Calculated properties

Ba1 Cd1 Se2 in Pnma | phonons at Γ and the response to a field (r2SCAN+rVV10) | effective polar-mode energy Epo 14 meV
Ga1 O4 Ta1 in I4₁md | HSE | HSE06 frequency of the strongest IR mode 225 1/cm | maximum IR mode intensity calculated with HSE06 1910 km/mol per formula unit | total IR intensity per unit volume (HSE06) 114.51 km/mol per Å³ | fraction of the total IR intensity in the strongest line (HSE06) 26 % | HSE06 maximum zone-center phonon frequency without the non-analytical term correction 879 1/cm
As1 Sc2 Te1 in R3̄m | r²SCAN | atomic volume 22.9 Å³/atom
Cs2 P2 Sn1 in Ibam | HSEsol | formation enthalpy -0.44 eV/atom
Ag1 Cu1 Hg1 S4 Si1 in I4̄, temperature: 300 | HSE | lattice thermal conductivity along the c axis at 300 K (BTE, HSE06) 0.81 W m⁻¹ K⁻¹
(001) Ca2 O1 Se1 surface in Pmmn | r²SCAN | ionization potential (IP) 4.61 eV
orthorhombic MgGeN2 in Pna21 | the Wannier-Mott model (on r2SCAN's masses and permittivity) (remark: by the Wannier-Mott model) | calculated exciton binding energy Eb accounted for in the optical band gap 0.12 eV
Cu2 Ge2 Y1 in I4/mmm | r2SCAN with the coupling to phonons | r2SCAN Sommerfeld coefficient 3.50 mJ/(mol K²)
Mg2Al3CrS8 in R-3m | Boltzmann equation in r2SCAN (remark: without scattering by spins) | lattice thermal conductivity anisotropy ratio κ_max/κ_min at 300 K (BTE, r2SCAN) 1.20 | lowest principal lattice thermal conductivity at 300 K from the phonon Boltzmann equation with r2SCAN force constants 11.52 W m⁻¹ K⁻¹ | κl,avg (300 K, phonon BTE, r2SCAN) 12.27 W m⁻¹ K⁻¹
CsCl-type LiAl | r²SCAN | mass per unit volume 1.84 g/cm^3 | signed distance to the hull of all other phases (positive above) 108 meV/atom | cohesion energy 2.67 eV/atom | DOS(EF) 0.23 per eV per atom; vs lab value: LiAl (δ, cubic, Fd-3m): density 1.725 g/cm³
ScIn3S6 in R3 | AMSET without the carriers' screening of phonons (r2SCAN's bands fitted to HSE06's, with spin-orbit coupling) | electron mobility at 900 K (AMSET) 15 cm²/Vs | (S²σ)_max (n-type, T = 900 K, AMSET) 5.1 μW/(cm K²) | AMSET thermopower at n = 10¹⁹ cm⁻³ and T = 900 K -336 uV/K | ZT at optimal n-type doping (T = 900 K, assumed κL) 0.36 | AMSET-calculated n-type mobility at 900 K along the axis with the second-highest mobility 19 cm²/Vs | electron POP scattering rate at 900 K (undoped crystal) 252.6 per ps
(010) N3 P1 Zn2 surface in Cmc2₁ | r2SCAN+rVV10 | specific surface energy 1.83 J m⁻²
AgCdAlTe3 in Cm | r2SCAN+rVV10 | shear elastic modulus 15 GPa | elastic modulus (E) 40 GPa
δ′-Ti₂N | r2SCAN+DMFT at 600 K with no U on the anions | conductivity spectral weight from 0 to 0.5 eV in DMFT, normalised to its band-theory value 95 % | T_vis of a 10 nm metal film from DMFT 25 % | solar absorptance αs of a planar surface (DMFT) 43.5 % | absorption coefficient at a wavelength of 5000 nm from dynamical mean-field theory 26.2 per μm | reflectivity at 5000 nm (DMFT) 86 % | energy gap of the paramagnetic phase in the DMFT optical-response calculation 0.0 eV
Cd1 S1 Se1 Zn1 in R3m | r²SCAN | bulk modulus 62 GPa
(011̄5) Al2 Bi1 Nd1 O6 surface in R3 | r2SCAN+rVV10 | specific surface energy 1.67 J m⁻²
NbMnCo4 in F-43m | r²SCAN | maximum on-site magnetic moment 3.64 μB | spontaneous magnetization 1.46 T | abs(P(EF)) 34 % | lowest energy among non-FM spin configurations, referenced to FM 76 meV per magnetic atom
Lu₂MgS₄ thiospinel | r2SCAN0 | atomic volume 23.5 Å³/atom; vs lab value: volume 23.44 Å³/atom (diffraction)
Cl1 O2 Pb1 Sb1 in Cmcm | HSE | calculated Eg (direct) 2.80 eV
AlSiO3 in P-31m | Boltzmann equation in r2SCAN | proportion of κL due to wave-like phonon tunnelling at 300 K (Boltzmann equation, r2SCAN) 1.02 % | maximum-to-minimum directional phonon thermal conductivity ratio at 300 K from the r²SCAN functional 1.5 | lattice thermal conductivity along the least conductive direction at 300 K (r2SCAN) 45.59 W m⁻¹ K⁻¹ | average frequency-normalised phonon broadening at 300 K at the r2SCAN level 0.5 % | κl,avg (300 K, phonon BTE, r2SCAN) 60.93 W m⁻¹ K⁻¹
Cd3 S1 Te2 in P3m1 | HSE | calculated band gap Eg 0.99 eV
K2 Mo1 O4 in C2/m | BSE on r2SCAN | linear dichroism at the O 1s absorption edge 2.98 Mb | Bethe-Salpeter exciton binding energy Eb of the first O 1s absorption peak 3.9 eV
Al4 C5 Ta2 in R3̄m | r²SCAN | mass per unit volume 7.13 g/cm^3 | signed distance to the hull of all other phases (positive above) 44 meV/atom | cohesion energy 6.56 eV/atom | DOS(EF) 0.13 per eV per atom
B4 Ca2 Ni1 Rh4 in Fmmm | r²SCAN | bulk modulus 163 GPa
Ga4 Ge1 Sb2 Se1 in I4̄2m, temperature: 300, mass of: Se, mass: 127.6 | Boltzmann equation in r2SCAN+rVV10, with Se's mass set to 127.6 | share of κ_lat due to interband phonon tunnelling at 300 K (r2SCAN, Boltzmann equation, mass substitution on one element) 1.12 % | four-phonon scattering fraction for heat-carrying modes at 300 K from the Boltzmann transport equation with r2SCAN and an altered atomic mass for one element 10.0 % | mean free path Λ50 at which the normalized cumulative κ_lat reaches 0.5 (r²SCAN BTE, one element's mass modified, T = 300 K) 184.1 nm | r2SCAN phonon thermal conductivity in the a direction at 300 K from Boltzmann transport theory with one element's mass artificially altered 10.98 W m⁻¹ K⁻¹ | r2SCAN lattice thermal conductivity κ_lat in the b direction at 300 K from the Boltzmann transport equation with one element's mass altered 10.98 W m⁻¹ K⁻¹ | c-axis lattice thermal conductivity at 300 K from the Boltzmann transport equation in r2SCAN with the atomic mass of one element altered 10.83 W m⁻¹ K⁻¹
Ag1 As1 In2 Te2 in I4̄m2 | HSE06+D3 | net magnetic moment μ 0.00 Bohr magnetons per atom
CuGeAsS in R3m | Boltzmann equation in the hybrid HSE06 | fractional contribution of the wave-like channel to κph at T = 300 K (BTE, HSE06 force constants) 0.75 % | κL,max/κL,min at 300 K (HSE06, BTE) 1.39 | κL along the lowest-κ direction at 300 K (HSE06, BTE) 9.37 W m⁻¹ K⁻¹ | HSE06 mean relative line width of the phonon modes at 300 K from the Peierls-Boltzmann equation 1.42 % | directionally averaged HSE06 κL at 300 K 11.78 W m⁻¹ K⁻¹
Ga1 Ge2 Na6 in C2/m | r2SCAN+rVV10 | current spin polarization P (majority minus minority) 0.00 % | RMS Fermi velocity vF,rms 6.14 10⁵ m/s | lowest intraband plasma frequency over all polarization directions 1.63 eV | ρλ 27.3 10⁻¹⁶ Ω m² | minimum ρλ over the transport axes 13.7 10⁻¹⁶ Ω m² | ρ0λ along the worst transport axis 95.5 10⁻¹⁶ Ω m²
MnPd2Ag in I4/mmm, (112) surface | r²SCAN | specific surface energy 1.31 J m⁻²
filled Re3B-type V₃PN | r²SCAN | shear elastic modulus 120 GPa | elastic modulus (E) 311 GPa
Cu2 Ge1 Hg1 S2 Te2 in C2, temperature: 300 | Boltzmann equation in the hybrid HSE06 | average lattice thermal conductivity at 300 K from the Boltzmann transport equation (HSE06) 1.63 W m⁻¹ K⁻¹ | κL along the lowest-κ direction at 300 K (HSE06, BTE) 1.42 W m⁻¹ K⁻¹ | κL,max/κL,min at 300 K (HSE06, BTE) 1.31 | HSE06 mean relative line width of the phonon modes at 300 K from the Peierls-Boltzmann equation 3.17 % | fractional contribution of the wave-like channel to κph at T = 300 K (BTE, HSE06 force constants) 4.83 %
Be1 Ni6 Si1 in P4/mmm | r²SCAN | shear elastic modulus 105 GPa | elastic modulus (E) 273 GPa